First-principles data

gaseous HfCp(NH2)2, name: diamido(cyclopentadienyl)hafnium / ωB97X-D3(BJ) / shortest Hf–C bond length (central atom to ligand) 2.456 Å / longest Hf–C distance from the central atom to a ligand 2.559 Å / center–ligand internuclear distance R(Hf–N) 2.048 Å / narrowest Cp-Hf-N angle 113 deg / largest Cp(centroid)–Hf–N angle 137 deg / angle subtended at Hf by two N atoms 110 deg
gas-phase dissociation GeMe2(vinyl)⁺ → GeMe(vinyl) + CH3⁺ / ωB97M-V//ωB97X-D3(BJ) (remark: not checked against measurements) / fragmentation energy at 0 K 5.50 eV
FeB-type TiSi (Pnma) / r2SCAN / a 6.5063 Å / unit-cell parameter b 3.6314 Å / c lattice constant 4.9895 Å [experiment: a = 6.55, b = 3.64, c = 4.99 Å (published cell of synthetic TiSi, on the paper's own axes)]
polar orthorhombic (Pca21) ZrO2 with Cr on 12.5% of the cation sites and compensating vacancies on 3.12% of the O sites, stress-free, one quasi-random Zr28Cr4O62 cell, uniform polarization reversal with oxygen crossing the cation planes, through Pbcm / r2SCAN+rVV10 (remark: includes an atom's hop to another site) / volume per cation site at the transition state 33.20 Å3 / theoretical energy gap (at the transition state) 1.89 eV